Computed values

HSE06 run on RaIn2H6 [R3m, no. 160] finished: calculated band gap Eg = 2.81 eV
r²SCAN+rVV10 run on AgTlTe [Pnma, no. 62] finished: calculated band gap Eg = 0.85 eV
HISS run on In2Sb2Te5Se [Pm, no. 6] (remark: doubtful) finished: calculated band gap Eg = 0.42 eV
rVV10 run on MgZn7O8 [P3m1], +3% biaxial strain in the (0001) plane, other dimensions held finished: calculated band gap Eg = 0.86 eV
PBEsol run on AlZn3 [R-3m, no. 166] finished: calculated band gap Eg = 0.00 eV
WC run on PtAg3 [Pm-3m, no. 221], +1% uniaxial strain along [001] finished: calculated band gap Eg = 0.00 eV
HSE06 run on Nowotny–Juza lithium zinc arsenide, +2% uniaxial strain along [110] finished: calculated band gap Eg = 1.49 eV [experiment: unstrained LiZnAs (F-43m): band gap 1.5 eV (direct)]
N12-SX run on PbHfO3 (lead hafnate) [R3m, no. 160] finished: calculated band gap Eg = 4.33 eV [experiment: PbHfO3 (perovskite, Pbam): band gap 3.4 eV (optical measurement)]
HSE06 run on BaBi2ZrO6 [R-3], at 3 GPa finished: calculated band gap Eg = 3.74 eV
LDA run on Hf2TiPt9 [P-3m1], -1.5% biaxial strain in the (0001) plane finished: calculated band gap Eg = 0.00 eV
HSE06 run on ZnHfN2 [R-3m, no. 166] finished: calculated band gap Eg = 2.25 eV
vdW-DF-cx run on AgPtCuAl [Pmmm] finished: calculated band gap Eg = 0.00 eV
r²SCAN+rVV10 run on C2F6O3 [P-1, no. 2], at 4.5 GPa finished: calculated band gap Eg = 5.51 eV
rSCAN run on YPtSb (yttrium platinum antimonide) [F-43m, no. 216], -2.25% uniaxial strain along [111], other dimensions held finished: calculated band gap Eg = 0.55 eV [experiment: unstrained YPtSb (F-43m): band gap 0.16 eV (high-temperature resistivity)]
HISS run on Au5Sn [R32, no. 155], +1.5% uniaxial strain along [0001] finished: calculated band gap Eg = 0.00 eV [experiment: unstrained Au5Sn (R32): band gap 0 eV (a metal, no gap)]
GW (G0W0@PBE) run on Li2MgZnH6 [R3], at 12 GPa finished: calculated band gap Eg = 4.65 eV
HSE06 run on VPt2Ni2 [C2/m, no. 12] finished: calculated band gap Eg = 0.00 eV
PBEsol run on TaMo2Pt [P42/mmc, no. 131] finished: calculated band gap Eg = 0.00 eV
PBEsol run on Na2PtSe2 [Cmc21, no. 36], +1.2% uniaxial strain along [010] finished: calculated band gap Eg = 0.84 eV
LDA run on CaRuPtSi2 [I-4m2, no. 119] finished: calculated band gap Eg = 0.00 eV
HSE06 run on Au2In3 [P-3m1, no. 164] finished: calculated band gap Eg = 0.00 eV
PBEsol run on Mg3ZnO4 [R-3m] finished: calculated band gap Eg = 3.26 eV
HSE06 run on FrYTe2 [P63/mmc] finished: calculated band gap Eg = 2.05 eV
PBEsol run on Cs2NaLiTe2 [P-4m2, no. 115] finished: calculated band gap Eg = 2.18 eV
HISS run on Co3Si [P63/mmc, no. 194], +1% biaxial strain in the (10-10) plane finished: calculated band gap Eg = 0.00 eV [experiment: unstrained Co3Si (phase not stated): band gap 0 eV (metallic, no gap)]
PBEsol run on InAl5N6 [P31m], on the lattice of GaAl5N6 finished: calculated band gap Eg = 3.34 eV
HSE06 run on Cu2P [Fm-3m, no. 225] finished: calculated band gap Eg = 0.00 eV
HSE06 run on YTaGa [P4/nmm, no. 129] finished: calculated band gap Eg = 0.00 eV
evGW@r²SCAN run on SrHfO3 (strontium hafnate) [Imma, no. 74], on the lattice of SrPtO3 finished: calculated band gap Eg = 6.54 eV [experiment: unstrained SrHfO3 (cubic perovskite, Pm-3m): band gap 6.1 eV]
LC-ωPBE run on Lu2S2Se [Immm, no. 71] finished: calculated band gap Eg = 7.28 eV
PBE0 run on Mg2Pb2SSe3 [P3m1, no. 156], on the lattice of Mg2Hg2SSe3 finished: calculated band gap Eg = 1.69 eV
HSE06 run on BeHg2Zn2Se5 [I-4m2] finished: calculated band gap Eg = 1.40 eV